In the lab, Lu2Ge2O7 (P41212) shows a volume of 12.57 Å³/atom (diffraction). When Lu2Ge2O7 (lutetium digermanate) in C2/m is calculated with GGA-PBEsol, the mean atomic volume is 14 Å³ per atom. When ordered Sn0.3Ge0.1Si0.6 in R3m is calculated with GFN1-xTB (tight binding), the mean atomic volume is 25 Å³ per atom. We ran r²SCAN on the beryllium tin zinc telluride Be2SnZn2Te5 in Imm2 and found that its mean atomic volume is 28 Å³ per atom. When Nb2Pt intermetallic in I4/mcm (+1.6% equibiaxial strain in (001)) is calculated with PET-MAD-S 1.6 (machine-learned potential), the mean atomic volume is 18 Å³ per atom. We ran GGA-PBEsol on In2Al2P3Sb in R3m (+2% biaxial strain in the (11-20) plane) and found that its mean atomic volume is 26 Å³ per atom. We ran HSE on MnCu2Ga intermetallic in Fm-3m and found that its mean atomic volume is 14 Å³ per atom. We ran HISS on ordered InP0.5As0.5 in P3m1 and found that its mean atomic volume is 27 Å³ per atom. When Hf3TaS6TeSe in Cm is calculated with r²SCAN+D3(BJ), the mean atomic volume is 23 Å³ per atom. When the silver titanium fluoride Ag3TiF7 in Cm is calculated with GGA-PBEsol, the mean atomic volume is 14 Å³ per atom. When the barium platinum phosphide BaPtP in P-6m2 is calculated with r²SCAN+SOC, the mean atomic volume is 24 Å³ per atom. Measurements on unstrained BaSiN2 (Cmce) find a volume of 15.09 Å³/atom (150 K, diffraction). When BaSiN2 in I-42d (+1.6% equibiaxial strain in (110)) is calculated with SCAN, the mean atomic volume is 15 Å³ per atom. When the zirconium platinum arsenide Zr3Pt4As4 in I-42m is calculated with HISS, the mean atomic volume is 20 Å³ per atom. When ZrTi2Mo intermetallic in P4/mmm is calculated with r²SCAN, the mean atomic volume is 18 Å³ per atom. When the barium gallium aluminum silicide Ba4Ga4Al3Si in I-42m is calculated with r²SCAN, the mean atomic volume is 28 Å³ per atom. When Mg2Pd3Sb in P-3m1 (+2.4% biaxial strain in the (0001) plane) is calculated with r²SCAN+SOC, the mean atomic volume is 17 Å³ per atom. When FeCo5 intermetallic in P-62m is calculated with mBEEF, the mean atomic volume is 11 Å³ per atom.